{"formula": "Zr2S2SeTe", "sg": "P3m1", "xc": "rev-vdW-DF2", "remark": "without LO-TO splitting", "highest zone-center phonon [cm⁻¹]": 315}
{"formula": "Rb6OTe2", "sg": "P-3m1", "xc": "LDA", "calculated smallest direct gap [eV]": 1.252}
{"formula": "antiperovskite Sr3SnO", "sg": "Pm-3m", "case": "-0.8% uniaxial strain along [001]", "xc": "PBEsol", "volume [Å³ per atom]": 26}
{"formula": "tantalum titanium carbide (TaTiC)", "sg": "Pmmn", "xc": "HSE06", "remark": "doubtful: it includes the strain energy of another functional's geometry", "formation energy [eV per atom]": -0.7}
{"formula": "LiBrF6", "sg": "R-3m", "xc": "DD-RSH-CAM", "calculated band gap [eV]": 7.8}
{"formula": "LiTaOsSn intermetallic", "sg": "F-43m", "xc": "r²SCAN", "volume [Å³ per atom]": 16}
{"formula": "AgTaNbMo3 intermetallic", "sg": "Cmm2", "xc": "PET-MAD-S 1.6 (machine-learned potential)", "shear modulus (Hill average) [GPa]": 45.39, "Young's modulus (Hill average) [GPa]": 124.3, "Poisson's ratio (Hill average)": 0.369, "longitudinal speed of sound in a polycrystal [km/s]": 4.445, "transverse speed of sound in a polycrystal [km/s]": 2.022, "elastic Debye temperature [K]": 265.6}
{"formula": "ordered CuGa0.5Al0.5Se2", "sg": "I-42m", "xc": "r²SCAN+D4+SOC", "volume [Å³ per atom]": 21}
{"formula": "strontium mercury phosphide (Sr2HgP2)", "sg": "I4/mmm", "xc": "SOGGA", "volume [Å³ per atom]": 30}
{"formula": "Mg3HgO4", "sg": "P-43m", "xc": "PBEsol", "remark": "doubtful", "static dielectric constant": 9}
{"formula": "hydrogen chloride phase III", "case": "under 1 GPa pressure", "xc": "HSE06+D3", "remark": "without LO-TO splitting", "highest zone-center phonon [cm⁻¹]": 2733, "measured": "HCl (Cmc21) at ambient pressure: highest zone-centre phonon 2748 cm⁻¹ (77 K, vibrational spectroscopy)"}
{"formula": "WNbMo3 intermetallic", "sg": "R3m", "xc": "r²SCAN", "density of states within about 0.2 eV of the Fermi level [states/eV per atom]": 0.424, "Drude plasma energy (mean over directions) [eV]": 7.226, "Drude plasma energy (in the basal plane) [eV]": 7.078, "Drude plasma energy (along c) [eV]": 7.514, "resistivity times mean free path, ρλ (mean over directions) [10⁻¹⁶ Ω m²]": 8.399, "resistivity times mean free path, ρλ (in the basal plane) [10⁻¹⁶ Ω m²]": 8.812}
{"formula": "ordered In0.5Ga2.5BP4", "sg": "R3m", "xc": "r²SCAN", "density [g/cm³]": 4.058, "mean distance to the nearest neighbour [Å]": 2.227, "lattice constant a [Å]": 3.742, "lattice constant c [Å]": 74.19, "mean distance from the P site to its first shell of neighbours [Å]": 2.301}
{"formula": "MgCdSeTe", "sg": "Cc", "xc": "r²SCAN", "electron effective mass [electron masses]": 0.16}
{"formula": "Hf2GaN", "sg": "Cm", "xc": "HSE06", "calculated band gap [eV]": 0.0}
{"formula": "MgFeF6", "sg": "R-3", "case": "+0.8% biaxial strain in the (0001) plane", "xc": "PET-OMat-S (machine-learned potential)", "volume [Å³ per atom]": 13}
{"formula": "MgBi2HfO6", "sg": "R3", "case": "+1.5% shear strain between [11-20] and [0001]", "xc": "SCAN", "calculated smallest direct gap [eV]": 3.627}
{"formula": "platinum gallium silicide (Pt2GaSi)", "sg": "P4/mmm", "xc": "r²SCAN", "density [g/cm³]": 13.85, "mean distance to the nearest neighbour [Å]": 2.622, "lattice constant a [Å]": 3.014, "lattice constant c [Å]": 6.444, "mean distance from the Pt site to its 13 nearest neighbours [Å]": 2.794}
{"formula": "iron rhodium cobalt silicide (FeRhCoSi)", "sg": "F-43m", "case": "-2% strain applied along the [001] axis", "xc": "MACE-MPA-0 (machine-learned potential)", "volume [Å³ per atom]": 12}
{"formula": "Zn3HgS3Se", "sg": "Amm2", "xc": "PBEsol", "formation energy [eV per atom]": -0.6}
{"formula": "ordered Mo0.4W0.6N", "sg": "P-6m2", "xc": "PBEsol", "lowest optical phonon at the zone centre (negative if imaginary) [cm⁻¹]": 50.16}
{"formula": "HfAuCu4 intermetallic", "sg": "F-43m", "xc": "mBEEF", "remark": "doubtful: it includes the strain energy of another functional's geometry", "formation energy [eV per atom]": -0.3}
{"formula": "GeSn2S3Se3", "sg": "R3", "xc": "r²SCAN+D3(BJ)", "volume [Å³ per atom]": 23}
{"formula": "barium triselenide (BaSe3)", "sg": "Cmcm", "xc": "PBEsol", "volume [Å³ per atom]": 32, "measured": "BaSe3 (P-421m): volume 28.15 Å³/atom (diffraction)"}